Relaxed structures from a DFT study of interstitial Ag in HfZrO4 (Cmmm)

They can include metastable forms and reference structures, such as a clean host or a free molecule. Learned potentials proposed many of the starting structures, and made any amorphous part.

A periodic cell (AgHf12O48Zr12, charge -3), relaxed in r2SCAN with forces of up to 0.16 eV/Å left:
73
Lattice="6.855 -6.8707 0 -6.855 -6.8707 0 0 0 -9.7154" pbc="T T T"
Hf 0.089 -13.302 -9.711
O -1.427 -10.366 -9.712
Ag 1.752 -8.614 -9.681
O -4.772 -6.96 -9.71
O -2.17 -6.736 -9.71
O 4.83 -6.666 -9.708
Hf -3.394 -3.658 -9.688
Hf 3.399 -3.565 -9.71
O 1.314 -3.403 -9.703
Zr 0.061 -10.233 -8.191
O -3.42 -9.014 -8.116
Zr -3.45 -6.947 -8.068
Zr 3.474 -6.935 -8.147
O -0.092 -5.449 -8.056
Zr -0.05 -3.292 -8.083
O -0.022 -1.218 -8.136
O 3.8 -9.05 -7.955
O -0.29 -8.074 -8.023
O -3.45 -4.811 -8.022
O 3.442 -4.769 -8.034
O -0.187 -12.352 -7.896
Hf -3.377 -10.309 -6.477
O 1.385 -10.197 -6.502
O -4.832 -6.891 -6.502
O 2.03 -6.919 -6.548
Hf 6.769 -6.875 -6.469
Hf -0.052 -6.818 -6.489
O 1.364 -3.37 -6.519
O -1.346 -10.228 -6.431
O 4.712 -6.894 -6.397
O -2.156 -6.836 -6.419
O -1.294 -3.46 -6.396
Hf -3.401 -3.429 -6.448
O 0.025 -12.385 -4.855
Zr 0.02 -10.27 -4.864
O -3.477 -8.975 -4.856
O 0 -8.139 -4.857
Zr -3.53 -6.862 -4.853
Zr 3.304 -6.881 -4.854
O 0.029 -5.502 -4.854
O 3.354 -4.761 -4.853
O -0.011 -1.324 -4.853
O 3.396 -8.984 -4.844
O -3.452 -4.778 -4.846
Zr 0.088 -3.423 -4.849
O -1.345 -10.226 -3.284
O 4.709 -6.89 -3.307
O -2.159 -6.84 -3.289
O -1.304 -3.431 -3.285
Hf -3.374 -10.302 -3.231
O 1.373 -10.211 -3.2
O -4.833 -6.882 -3.204
O 2.026 -6.91 -3.163
Hf 6.768 -6.876 -3.24
Hf -0.054 -6.822 -3.231
Hf -3.407 -3.44 -3.236
O 1.37 -3.372 -3.186
O -0.205 -12.355 -1.812
O 3.695 -9.019 -1.736
O -0.296 -8.074 -1.691
O -0.094 -5.447 -1.661
O -3.439 -4.805 -1.667
O 3.45 -4.763 -1.677
O -3.424 -9.01 -1.591
Zr -3.45 -6.941 -1.636
Zr 3.467 -6.922 -1.565
Zr -0.026 -3.296 -1.616
O -0.024 -1.218 -1.571
Zr 0.041 -10.24 -1.529
O 1.137 -11.363 -0.007
Hf -0.126 -6.696 -0.009
O 1.979 -6.408 -0.014
O -1.358 -3.474 -0.004

A periodic cell (AgHf12O48Zr12, charge -3, atomic moments summing to 1.5 μB), relaxed in r2SCAN with forces of up to 0.22 eV/Å left:
73
Lattice="6.855 -6.8707 0 -6.855 -6.8707 0 0 0 -9.7154" pbc="T T T"
Hf -3.457 -10.259 -9.692
O -1.353 -10.285 -9.706
O 1.353 -10.285 -9.675
Hf 3.443 -10.27 -9.712
Hf -6.823 -6.892 -9.658
O -4.744 -6.948 -9.704
Hf 0.06 -6.896 -9.71
O 1.324 -3.361 -9.644
O -0.024 -12.434 -8.069
Zr -0.013 -10.364 -8.078
O -3.385 -8.956 -8.073
O 3.485 -9.006 -8.057
O -0.03 -8.211 -8.081
Zr 3.412 -6.866 -8.114
Zr -3.345 -6.842 -8.082
O -0.037 -5.56 -8.096
O -3.347 -4.762 -8.128
O 3.451 -4.743 -8.104
Zr -0.082 -3.432 -8.069
O -0.072 -1.336 -8.052
O -4.791 -6.744 -6.658
O 4.759 -6.757 -6.575
O 1.391 -3.388 -6.597
Hf -3.368 -10.271 -6.489
O 1.364 -10.334 -6.536
Hf -0.036 -6.879 -6.461
O 2.048 -6.911 -6.533
Hf -3.397 -3.511 -6.452
O -1.308 -10.305 -6.425
O -2.135 -6.943 -6.399
O -1.312 -3.453 -6.398
Hf -0.046 -0.076 -6.364
O 3.225 -4.744 -4.998
O 0.102 -12.335 -4.889
Zr 0.116 -10.245 -4.852
O 3.187 -9.111 -4.89
Zr -3.784 -7.075 -4.856
O 0.041 -5.53 -4.893
O -3.489 -4.866 -4.868
Zr 0.326 -3.412 -4.854
O -3.356 -9.085 -4.796
O 0.041 -8.166 -4.832
Zr 3.433 -6.816 -4.835
O 0.94 -1.154 -4.847
Ag 5.226 -8.495 -4.023
O -2.128 -6.887 -3.286
Hf 0.026 -13.536 -3.216
O 1.363 -10.405 -3.172
O -1.264 -10.229 -3.239
Hf -0.053 -6.786 -3.247
O 2.024 -6.823 -3.228
O 4.605 -5.811 -3.176
Hf 3.596 -3.814 -3.188
Hf -3.436 -3.656 -3.207
O -1.294 -3.685 -3.18
O -4.774 -6.681 -3.054
O 1.458 -3.512 -3.139
O -3.356 -9.067 -1.666
Zr 3.503 -6.902 -1.722
Zr 0.008 -10.261 -1.578
O 3.38 -9.061 -1.634
O -0.012 -8.172 -1.641
Zr -3.339 -6.979 -1.619
O 0.011 -5.547 -1.562
Zr 0.068 -3.413 -1.605
O 0.006 -1.283 -1.622
O -0.018 -12.364 -1.5
O -3.392 -4.811 -1.527
O 3.241 -4.786 -1.4
O 2.093 -6.957 -0.034
O -2.031 -6.908 -0.007
O 4.789 -6.933 -0.034
O -1.34 -3.404 -0.023

A periodic cell (AgHf12O48Zr12, charge -4, atomic moments summing to 0.8 μB), relaxed in r2SCAN with forces of up to 0.13 eV/Å left:
73
Lattice="6.855 -6.8707 0 -6.855 -6.8707 0 0 0 -9.7154" pbc="T T T"
Hf 3.407 -10.252 -9.701
O -2.048 -6.913 -9.709
O -1.396 -3.408 -9.678
Hf 3.363 -3.439 -9.674
Hf 0.054 -0.061 -9.679
O -1.375 -10.366 -9.625
O 4.771 -6.88 -9.642
O 0.032 -5.486 -8.351
O -3.525 -8.98 -8.179
O 0.165 -8.299 -8.209
O -3.631 -4.732 -8.239
O 0.003 -12.458 -8.094
Zr 0.125 -10.365 -8.101
O 3.334 -8.99 -8.058
Zr 3.378 -6.901 -8.063
O 0.005 -1.308 -8.078
O 3.348 -4.75 -8.045
Zr -0.021 -3.454 -7.981
Zr -3.311 -6.829 -7.946
O 1.387 -10.406 -6.459
Hf -3.451 -10.209 -6.452
O -4.837 -6.782 -6.452
O 2.004 -6.712 -6.454
Hf -0.018 -6.179 -6.468
Hf -3.325 -3.688 -6.454
O 1.425 -3.114 -6.453
O -1.437 -3.002 -6.451
Hf -0.011 -0.038 -6.45
O -1.302 -10.5 -6.447
Ag -1.438 -8.289 -6.373
O 4.727 -6.861 -6.449
O -2.182 -5.551 -6.442
Zr -3.332 -6.811 -4.935
O 3.349 -4.751 -4.858
Zr -0.015 -3.461 -4.927
O 0.013 -12.469 -4.802
Zr 0.153 -10.388 -4.798
O 3.334 -8.989 -4.843
Zr 3.368 -6.9 -4.838
O 0.005 -1.314 -4.822
O -3.537 -8.978 -4.718
O 0.191 -8.331 -4.659
O -3.661 -4.721 -4.668
O 0.055 -5.5 -4.58
O -1.371 -10.376 -3.281
O 4.771 -6.878 -3.26
Hf 3.412 -10.25 -3.198
Hf -0.003 -6.985 -3.192
O -4.776 -6.904 -3.177
O -2.052 -6.893 -3.193
O 2.107 -6.867 -3.164
O -1.394 -3.422 -3.231
O 1.318 -3.44 -3.167
Hf 3.366 -3.441 -3.229
Hf 0.05 -0.075 -3.216
O 1.311 -10.376 -3.091
O -0.072 -12.475 -1.592
Zr -0.151 -10.396 -1.595
O -3.38 -9.002 -1.595
O 3.396 -8.933 -1.594
O -0.023 -8.291 -1.597
Zr -3.434 -6.86 -1.585
Zr 3.497 -6.838 -1.593
O 0.005 -5.6 -1.595
O 3.45 -4.771 -1.591
O -3.391 -4.744 -1.593
Zr -0.052 -3.52 -1.593
O -0.049 -1.367 -1.59
O 1.306 -10.365 -0.08
Hf 0.002 -6.993 0
O -4.774 -6.9 0
O 2.107 -6.871 -0.018
O 1.319 -3.435 -0.021

A periodic cell (AgHf12O48Zr12, charge -5), relaxed in r2SCAN with forces of up to 0.13 eV/Å left:
73
Lattice="6.855 -6.8707 0 -6.855 -6.8707 0 0 0 -9.7154" pbc="T T T"
Hf 3.51 -10.171 -9.684
Hf 0.068 -6.797 -9.706
O 2.187 -6.796 -9.651
O 1.391 -3.38 -9.702
Hf 0.085 -13.577 -9.645
O 1.361 -10.278 -9.639
O -1.007 -12.448 -8.317
O -3.234 -4.707 -8.282
O -0.057 -1.333 -8.29
O -3.186 -8.974 -8.247
Zr 3.859 -6.661 -8.152
Zr -0.228 -10.336 -8.133
O 3.581 -8.927 -8.056
O 0.004 -8.191 -8.146
Zr -3.463 -6.878 -8.073
O 0.027 -5.551 -8.104
O 3.419 -4.652 -8.1
Zr -0.006 -3.365 -7.986
Ag -5.329 -5.35 -7.11
O 2.2 -6.834 -6.552
O 1.317 -10.125 -6.479
Hf -3.523 -9.989 -6.466
O -1.986 -6.945 -6.483
Hf 0.097 -6.88 -6.513
O 1.447 -3.763 -6.481
O -1.411 -3.743 -6.456
Hf -3.388 -3.497 -6.471
O -1.384 -10.229 -6.439
O -4.631 -8.037 -6.427
O 4.888 -7.063 -6.362
Hf 0.065 -0.527 -6.417
Zr -3.483 -6.844 -5.001
Zr 0.034 -3.366 -4.95
O 3.485 -8.976 -4.871
Zr 3.426 -6.825 -4.91
O 0.06 -5.559 -4.893
O 3.519 -4.721 -4.904
O 0.023 -12.417 -4.844
Zr -0.044 -10.313 -4.849
O 0.06 -8.18 -4.843
O -3.19 -8.975 -4.683
O -3.314 -4.736 -4.74
O 0.047 -1.356 -4.547
O 1.391 -10.292 -3.304
O -4.742 -6.792 -3.272
O -2.027 -6.808 -3.282
Hf -0.007 -6.781 -3.28
O 2.098 -6.839 -3.308
O 1.427 -3.449 -3.253
Hf 0.022 -13.605 -3.182
Hf -3.374 -10.351 -3.248
O -1.264 -10.327 -3.175
O 4.786 -6.809 -3.231
Hf -3.348 -3.418 -3.247
O -1.304 -3.392 -3.194
O -3.394 -8.97 -1.668
O 3.316 -8.953 -1.664
Zr -3.346 -6.824 -1.655
O 0.08 -12.311 -1.573
Zr 0.171 -10.201 -1.617
O 0.128 -8.127 -1.645
Zr 3.371 -6.874 -1.64
O 0.098 -5.493 -1.631
O 3.467 -4.773 -1.606
O -3.423 -4.709 -1.61
Zr 0.078 -3.307 -1.624
O 0.076 -1.239 -1.599
O -1.317 -10.215 -0.161
O 4.814 -7.078 -0.233
O -4.722 -6.946 -0.136
O -1.995 -6.818 -0.072
O -1.302 -3.361 -0.075
Hf -3.43 -10.284 -0.043

A periodic cell (AgHf12O48Zr12, charge -5, atomic moments summing to 1.4 μB), relaxed in r2SCAN with forces of up to 0.12 eV/Å left:
73
Lattice="6.855 -6.8707 0 -6.855 -6.8707 0 0 0 -9.7154" pbc="T T T"
Hf 0.073 -13.6 -9.67
O 1.375 -10.269 -9.655
Hf 3.505 -10.22 -9.703
Hf 0.064 -6.786 -9.705
O 1.4 -3.382 -9.707
O 2.182 -6.795 -9.649
O -0.892 -12.394 -8.348
O -3.123 -9 -8.28
O -0.039 -1.324 -8.272
Zr -0.21 -10.307 -8.154
O -3.267 -4.69 -8.213
O 3.563 -8.915 -8.086
O 0.026 -8.172 -8.15
Zr -3.429 -6.919 -8.065
Zr 3.85 -6.674 -8.138
O 0.034 -5.54 -8.102
O 3.445 -4.672 -8.107
Zr 0.026 -3.364 -7.981
Ag 1.46 -12.235 -7.038
Hf 3.469 -10.26 -6.497
O 1.332 -10.102 -6.458
Hf -3.508 -10.003 -6.487
O -4.613 -8.127 -6.538
O -1.977 -6.929 -6.517
Hf 0.097 -6.876 -6.51
O 2.218 -6.842 -6.543
O 1.463 -3.807 -6.476
O -1.411 -3.684 -6.457
O -1.377 -10.211 -6.445
O 4.918 -7.055 -6.382
Hf 0.132 -0.586 -6.369
Zr -3.552 -6.861 -5.03
O 3.509 -8.965 -4.858
Zr 3.463 -6.812 -4.901
O 0.049 -5.56 -4.895
O 3.542 -4.719 -4.902
Zr 0.052 -3.391 -4.944
O -0.075 -12.374 -4.784
Zr -0.06 -10.3 -4.849
O 0.047 -8.167 -4.842
O -3.395 -4.727 -4.838
O -3.247 -8.973 -4.686
O 0.06 -1.382 -4.509
O 1.394 -10.288 -3.309
O -2.042 -6.801 -3.268
Hf -0.023 -6.781 -3.279
O 2.097 -6.828 -3.32
Hf -3.356 -3.459 -3.266
Hf 3.474 -3.486 -3.253
Hf 0.022 -13.592 -3.178
O -1.276 -10.271 -3.17
O -4.772 -6.765 -3.196
O 4.776 -6.829 -3.213
O 1.422 -3.468 -3.235
O -1.314 -3.435 -3.203
O -3.416 -8.974 -1.663
O 3.337 -8.974 -1.68
Zr -3.355 -6.85 -1.665
O 0.063 -12.305 -1.57
Zr 0.167 -10.195 -1.626
O 0.139 -8.115 -1.644
Zr 3.354 -6.896 -1.642
O 0.089 -5.488 -1.629
O 3.481 -4.786 -1.619
O -3.414 -4.718 -1.609
Zr 0.063 -3.318 -1.621
O 0.05 -1.247 -1.584
O -1.309 -10.196 -0.184
O 4.801 -7.06 -0.209
Hf -3.417 -10.305 -0.057
O -4.726 -6.899 -0.087
O -2 -6.811 -0.059
O -1.302 -3.376 -0.054

A periodic cell (AgHf12O48Zr12, charge -2, atomic moments summing to 0.7 μB), relaxed in r2SCAN with forces of up to 0.29 eV/Å left:
73
Lattice="6.855 -6.8707 0 -6.855 -6.8707 0 0 0 -9.7154" pbc="T T T"
O -2.072 -6.865 -9.696
O -1.338 -3.469 -9.707
O 4.767 -6.855 -9.636
O 0.343 -8.139 -8.305
O 0.299 -12.504 -8.195
O 3.38 -8.994 -8.173
O -3.459 -8.942 -8.174
O 3.197 -4.774 -8.17
Zr 0.083 -10.209 -8.098
Zr 3.184 -6.926 -8.14
Zr -3.496 -6.811 -8.135
O -0.008 -5.599 -8.083
O -3.446 -4.741 -8.119
Zr 0.059 -3.525 -8.111
O 0.027 -1.376 -8.118
Ag -1.671 -11.851 -7.062
O -1.135 -9.12 -6.585
O 1.431 -10.256 -6.491
Hf 3.445 -10.244 -6.5
Hf -0.136 -7.224 -6.491
O 4.718 -7.088 -6.515
O -4.753 -6.977 -6.468
O 2.012 -6.955 -6.46
O -2.142 -6.74 -6.52
O -1.323 -3.435 -6.513
O 1.385 -3.379 -6.48
Hf 0.054 -0.106 -6.465
Hf -3.406 -10.035 -6.449
Zr -0.16 -10.354 -5.054
O 3.426 -8.971 -4.851
Zr -3.415 -6.789 -4.854
Zr 3.354 -6.844 -4.88
O -0.026 -5.623 -4.929
O -3.423 -4.727 -4.896
O 3.285 -4.743 -4.88
Zr 0 -3.543 -4.885
O 0.023 -1.379 -4.853
O 0.162 -12.495 -4.831
O -3.43 -8.918 -4.784
O 0.165 -8.231 -4.699
O 1.341 -10.358 -3.259
Hf 3.36 -10.294 -3.27
Hf -6.821 -6.874 -3.262
O -2.053 -6.856 -3.281
Hf 0.05 -6.859 -3.265
O 4.8 -6.846 -3.323
O -1.358 -3.468 -3.291
Hf 3.426 -3.479 -3.257
O -1.393 -10.389 -3.249
O -4.737 -6.872 -3.221
O 2.13 -6.837 -3.194
O 1.325 -3.467 -3.244
Zr -0.002 -10.306 -1.698
O -0.004 -5.516 -1.657
O -3.378 -4.778 -1.657
Zr -0.043 -3.418 -1.651
O -0.047 -12.454 -1.628
O -3.416 -8.996 -1.65
O 3.493 -8.98 -1.647
O -0.046 -8.183 -1.641
Zr -3.366 -6.902 -1.645
Zr 3.563 -6.865 -1.64
O 3.464 -4.767 -1.63
O -0.027 -1.344 -1.645
O 2.099 -6.822 -0.158
O 1.384 -10.345 -0.117
O -4.746 -6.923 -0.095
Hf 0.003 -6.802 -0.051
O 1.34 -3.44 -0.062
Hf -3.408 -10.313 -0.022
O -1.341 -10.311 -0.009
Hf -3.434 -3.465 -0.05
Hf 0.011 -0.03 -0.004

A periodic cell (AgHf12O48Zr12, charge -5), relaxed in r2SCAN with forces of up to 0.31 eV/Å left:
73
Lattice="6.855 -6.8707 0 -6.855 -6.8707 0 0 0 -9.7154" pbc="T T T"
Hf 3.406 -10.258 -9.695
Hf 3.358 -3.452 -9.674
O -1.397 -3.413 -9.675
Hf 0.054 -0.06 -9.678
O -1.378 -10.363 -9.628
O 4.767 -6.883 -9.644
O 0.044 -5.484 -8.358
O -3.545 -8.971 -8.221
O 0.204 -8.317 -8.247
O -3.614 -4.735 -8.236
O -0.014 -12.456 -8.102
Zr 0.122 -10.366 -8.099
O 3.33 -8.989 -8.062
Zr 3.38 -6.889 -8.061
O -0.007 -1.307 -8.078
O 3.349 -4.743 -8.039
Zr -0.021 -3.455 -7.962
Zr -3.29 -6.851 -7.912
O 1.388 -10.415 -6.457
Hf -3.444 -10.135 -6.45
O -4.863 -6.726 -6.46
O 2.015 -6.726 -6.451
Hf 0.004 -6.143 -6.465
Hf -3.325 -3.701 -6.451
O -1.453 -2.989 -6.452
Hf -0.001 -0.031 -6.451
O -1.296 -10.508 -6.448
Ag -1.405 -8.279 -6.401
O 4.727 -6.856 -6.449
O -2.154 -5.546 -6.437
O 1.429 -3.075 -6.45
Zr -3.309 -6.84 -4.977
O 3.353 -4.745 -4.863
Zr -0.019 -3.461 -4.943
O -0.004 -12.465 -4.796
Zr 0.142 -10.382 -4.8
O 3.334 -8.991 -4.837
Zr 3.371 -6.889 -4.84
O -0.009 -1.313 -4.822
O -3.552 -8.972 -4.673
O -3.649 -4.729 -4.667
O 0.22 -8.342 -4.624
O 0.069 -5.494 -4.567
O -1.375 -10.376 -3.276
O 4.767 -6.879 -3.254
Hf 3.408 -10.26 -3.202
Hf -0.021 -6.98 -3.191
O -4.794 -6.91 -3.173
O -2.049 -6.92 -3.163
O 2.11 -6.865 -3.164
Hf 3.359 -3.457 -3.227
O -1.397 -3.425 -3.23
O 1.31 -3.443 -3.164
Hf 0.051 -0.07 -3.219
O 1.312 -10.398 -3.092
O -0.084 -12.473 -1.591
Zr -0.146 -10.387 -1.595
O -3.392 -9.015 -1.594
O 3.393 -8.942 -1.593
O 0.004 -8.296 -1.597
Zr -3.451 -6.866 -1.587
Zr 3.485 -6.847 -1.593
O 0.009 -5.593 -1.595
O 3.449 -4.783 -1.589
O -3.391 -4.748 -1.591
Zr -0.053 -3.52 -1.593
O -0.063 -1.367 -1.591
O 1.309 -10.39 -0.081
Hf -0.015 -6.989 0
O -4.792 -6.903 -0.004
O -2.044 -6.941 -0.028
O 2.11 -6.863 -0.018
O 1.311 -3.437 -0.022

A periodic cell (AgHf12O48Zr12, charge +3), relaxed in r2SCAN with forces of up to 0.17 eV/Å left:
73
Lattice="6.855 -6.8707 0 -6.855 -6.8707 0 0 0 -9.7154" pbc="T T T"
O -1.351 -10.388 -9.659
Hf 0.045 -6.866 -9.698
O -2.037 -6.827 -9.665
Hf 3.424 -3.471 -9.691
O 2.125 -6.85 -9.629
O 1.343 -3.488 -9.63
O 0.002 -8.258 -8.156
O 0.03 -12.454 -8.063
Zr 0.079 -10.382 -8.104
O -3.386 -8.954 -8.146
O 3.482 -9 -8.081
Zr 3.594 -6.953 -8.128
Zr -3.468 -6.829 -8.107
O -3.412 -4.756 -8.062
Zr -0.126 -3.396 -8.129
O -0.014 -1.341 -8.079
O 0.028 -5.593 -7.934
O 3.413 -4.749 -7.917
O -1.242 -10.174 -6.451
Hf -0.185 -7.197 -6.462
O -2.146 -7.032 -6.451
O 4.81 -6.887 -6.452
O -1.341 -3.451 -6.45
O 1.379 -10.306 -6.446
Hf -3.206 -10.008 -6.443
O 2.085 -7.088 -6.442
Hf -6.816 -6.892 -6.45
O -4.765 -6.902 -6.449
Ag 1.741 -5.171 -6.431
Hf -3.425 -3.444 -6.448
O 1.389 -3.255 -6.439
O 0.053 -5.587 -4.974
O 3.45 -4.741 -4.949
O 0.022 -12.449 -4.836
Zr 0.076 -10.375 -4.791
O 3.492 -9.001 -4.815
O -0.004 -8.252 -4.753
Zr 3.605 -6.949 -4.768
Zr -3.462 -6.828 -4.793
O -3.413 -4.756 -4.835
Zr -0.129 -3.38 -4.772
O -0.018 -1.334 -4.816
O -3.386 -8.951 -4.744
O 2.129 -6.851 -3.272
O 1.344 -3.483 -3.271
O -1.347 -10.378 -3.23
O 1.355 -10.327 -3.177
Hf -6.8 -6.871 -3.178
O -4.741 -6.881 -3.178
Hf 0.048 -6.867 -3.21
O 4.815 -6.874 -3.155
O -2.034 -6.821 -3.236
Hf -3.438 -3.463 -3.178
O -1.342 -3.471 -3.16
Hf 3.425 -3.474 -3.204
O 0.03 -12.426 -1.589
Zr -0.052 -10.313 -1.587
O -3.412 -9.024 -1.583
O 3.419 -8.991 -1.591
O 0.028 -8.182 -1.596
Zr -3.331 -6.895 -1.592
Zr 3.378 -6.884 -1.592
O 0.071 -5.559 -1.594
O -3.415 -4.782 -1.59
O 3.399 -4.779 -1.589
Zr 0.092 -3.454 -1.594
O 0.051 -1.347 -1.592
O 1.357 -10.327 -0.004
Hf -6.803 -6.881 -0.002
O -4.743 -6.882 -0.007
O 4.812 -6.867 -0.019
Hf -3.438 -3.463 -0.004
O -1.342 -3.466 -0.021

A periodic cell (AgHf12O48Zr12, charge +2, atomic moments summing to 0.9 μB), relaxed in r2SCAN with forces of up to 0.16 eV/Å left:
73
Lattice="6.855 -6.8707 0 -6.855 -6.8707 0 0 0 -9.7154" pbc="T T T"
O -1.315 -10.295 -9.714
O 1.383 -10.259 -9.696
Hf -6.823 -6.895 -9.7
O -4.743 -6.916 -9.695
O -2.043 -6.88 -9.714
Hf -3.393 -3.408 -9.698
O 4.796 -6.903 -9.638
O -1.301 -3.399 -9.637
O 0.072 -12.372 -8.153
O -3.429 -4.802 -8.154
Zr -0.008 -10.253 -8.112
O -3.399 -8.996 -8.068
O 0.04 -8.179 -8.067
Zr -3.349 -6.921 -8.112
Zr 3.326 -6.796 -8.127
O 0.105 -5.564 -8.109
O 3.39 -4.74 -8.109
Zr 0.167 -3.512 -8.126
O 3.407 -9.011 -7.99
O 0.082 -1.292 -7.985
Hf 0.214 -13.453 -6.46
O 1.305 -10.441 -6.453
Hf -3.383 -10.325 -6.458
O -1.328 -10.321 -6.465
O -2.031 -6.852 -6.465
O 2.105 -6.865 -6.453
Hf 0.023 -6.848 -6.457
O -4.664 -6.731 -6.456
O 4.817 -6.585 -6.476
Hf -3.572 -3.721 -6.455
O -1.322 -3.72 -6.476
O 1.389 -3.438 -6.455
Ag -1.681 -1.718 -6.547
O -3.394 -8.997 -4.853
O 3.45 -9.013 -4.94
O 0.034 -8.177 -4.853
O 0.053 -1.294 -4.931
O 0.063 -12.372 -4.766
Zr -0.023 -10.252 -4.808
Zr -3.338 -6.923 -4.808
Zr 3.362 -6.817 -4.8
O 0.08 -5.553 -4.819
O -3.425 -4.803 -4.763
O 3.416 -4.751 -4.82
Zr 0.134 -3.479 -4.8
O 4.803 -6.901 -3.272
O -1.307 -3.404 -3.27
Hf -3.389 -10.292 -3.198
O -1.32 -10.297 -3.204
O 1.382 -10.257 -3.234
Hf -6.82 -6.904 -3.229
O -4.74 -6.916 -3.231
O -2.04 -6.877 -3.204
Hf 0.029 -6.881 -3.197
O 2.119 -6.879 -3.187
Hf -3.393 -3.402 -3.223
O 1.376 -3.428 -3.185
O 0.027 -12.443 -1.602
Zr 0.069 -10.33 -1.607
O -3.392 -8.969 -1.608
O 3.5 -8.972 -1.602
O 0.033 -8.206 -1.608
Zr 3.536 -6.865 -1.606
Zr -3.428 -6.845 -1.604
O 0.005 -5.544 -1.601
O 3.491 -4.758 -1.602
O -3.385 -4.731 -1.604
Zr -0.041 -3.438 -1.603
O -0.004 -1.331 -1.601
Hf -3.38 -10.279 -0.014
Hf 0.022 -6.896 -0.016
O 2.112 -6.877 -0.037
O 1.384 -3.424 -0.035

A periodic cell (AgHf12O48Zr12, charge +1), relaxed in r2SCAN with forces of up to 0.20 eV/Å left:
73
Lattice="6.855 -6.8707 0 -6.855 -6.8707 0 0 0 -9.7154" pbc="T T T"
Hf 3.439 -10.28 -9.707
Hf 0.015 -6.885 -9.678
O 2.094 -6.87 -9.701
O 4.778 -6.889 -9.667
O -1.357 -3.436 -9.67
O 1.328 -3.449 -9.699
Hf 3.407 -3.438 -9.679
Hf -0.011 -0.053 -9.705
O -1.342 -10.296 -9.609
O -2.09 -6.899 -9.609
O 0.098 -12.465 -8.093
Zr 0.16 -10.419 -8.105
O -3.642 -9.007 -8.051
O 0.207 -8.18 -8.056
Zr 3.426 -6.912 -8.077
Zr -3.579 -6.79 -8.094
O 0.023 -5.528 -8.099
O 3.391 -4.793 -8.101
O -3.53 -4.732 -8.088
Zr -0.008 -3.411 -8.08
O 3.406 -8.995 -8.048
O 0.009 -1.329 -8.042
Ag -1.704 -8.629 -7.018
O -1.365 -3.455 -6.452
O -1.349 -10.658 -6.42
O 1.35 -10.317 -6.419
O -4.787 -6.868 -6.417
O 4.78 -6.863 -6.448
Hf 6.839 -6.857 -6.426
O 2.13 -6.764 -6.418
Hf 0.114 -6.675 -6.408
O -2.084 -6.583 -6.436
Hf 3.29 -3.66 -6.408
O 1.284 -3.557 -6.417
Hf -3.422 -3.463 -6.427
O -3.444 -9.025 -4.881
O 0.017 -8.173 -4.881
O 0.051 -12.44 -4.787
Zr 0.004 -10.336 -4.816
O 3.42 -8.999 -4.831
Zr -3.447 -6.867 -4.812
Zr 3.472 -6.916 -4.793
O -3.471 -4.76 -4.795
Zr -0.065 -3.406 -4.794
O -0.004 -1.323 -4.833
O 0.035 -5.521 -4.748
O 3.369 -4.8 -4.74
Hf -3.458 -10.27 -3.196
O -1.37 -10.287 -3.231
O 1.313 -10.314 -3.18
Hf 3.389 -10.308 -3.188
Hf -6.829 -6.888 -3.186
O -4.749 -6.895 -3.178
O -2.068 -6.911 -3.228
Hf 0.02 -6.929 -3.204
O 2.096 -6.924 -3.195
O 4.795 -6.885 -3.198
O -1.378 -3.437 -3.194
O 1.322 -3.4 -3.2
O -0.041 -12.436 -1.579
Zr -0.079 -10.327 -1.591
O -3.403 -8.98 -1.567
O 3.425 -8.975 -1.587
O -0.031 -8.216 -1.57
Zr -3.356 -6.868 -1.583
Zr 3.436 -6.848 -1.588
O -0.014 -5.578 -1.594
O -3.395 -4.761 -1.582
O 3.433 -4.747 -1.588
Zr -0.01 -3.477 -1.589
O -0.005 -1.352 -1.587
O 1.352 -10.337 -0.034
O -4.784 -6.861 -0.026

A periodic cell (AgHf12O48Zr12, charge +1), relaxed in r2SCAN with forces of up to 0.14 eV/Å left:
73
Lattice="6.855 -6.8707 0 -6.855 -6.8707 0 0 0 -9.7154" pbc="T T T"
O -1.344 -10.298 -9.686
O -2.125 -6.999 -9.669
O 4.741 -6.874 -9.689
O -1.329 -3.313 -9.678
Ag -1.736 -5.146 -8.192
O 0.004 -12.402 -8.095
Zr 0.06 -10.311 -8.093
O -3.574 -9.052 -8.089
O 3.41 -8.975 -8.092
O -0.007 -8.203 -8.09
Zr -3.706 -7.034 -8.085
Zr 3.341 -6.868 -8.092
O 0.323 -5.56 -8.091
O 3.397 -4.777 -8.094
O -3.79 -4.746 -8.092
Zr 0.256 -3.276 -8.086
O 0.109 -1.258 -8.092
O -1.342 -10.303 -6.501
Hf 3.394 -10.246 -6.458
O -2.132 -6.967 -6.524
Hf 0.003 -6.932 -6.453
O 4.74 -6.875 -6.499
O -1.322 -3.339 -6.533
O 1.328 -10.228 -6.429
O -4.832 -6.906 -6.396
O 2.07 -6.945 -6.429
Hf 6.788 -6.826 -6.444
Hf 3.465 -3.486 -6.442
O 1.375 -3.406 -6.397
O -3.411 -9.001 -4.852
Zr -3.399 -6.887 -4.854
O -0.05 -5.541 -4.899
O -3.409 -4.767 -4.902
Zr -0.061 -3.422 -4.855
O -0.052 -1.306 -4.851
O -0.029 -12.399 -4.849
Zr -0.038 -10.29 -4.84
O 3.422 -9 -4.819
O -0.019 -8.178 -4.817
Zr 3.436 -6.889 -4.838
O 3.429 -4.779 -4.85
O -1.379 -10.301 -3.239
O 1.324 -10.342 -3.236
Hf -6.84 -6.873 -3.237
O -4.767 -6.869 -3.237
O 4.775 -6.872 -3.235
O -2.081 -6.845 -3.232
Hf 0.002 -6.808 -3.235
O 2.073 -6.836 -3.236
Hf -3.459 -3.501 -3.24
O -1.376 -3.467 -3.234
O 1.31 -3.436 -3.239
Hf 3.382 -3.432 -3.237
O 3.411 -8.994 -1.664
O -0.016 -8.186 -1.662
O -0.026 -12.402 -1.62
Zr -0.045 -10.298 -1.634
O -3.414 -9 -1.623
Zr -3.406 -6.883 -1.614
Zr 3.44 -6.879 -1.634
O -0.042 -5.546 -1.564
O -3.411 -4.763 -1.567
O 3.428 -4.775 -1.621
Zr -0.05 -3.424 -1.616
O -0.039 -1.307 -1.623
O -4.83 -6.901 -0.065
O 1.375 -3.406 -0.068
O 1.322 -10.218 -0.045
Hf 3.381 -10.221 -0.029
Hf 0.016 -6.958 -0.024
O 2.075 -6.958 -0.042
Hf 6.789 -6.833 -0.026
Hf 3.465 -3.477 -0.028
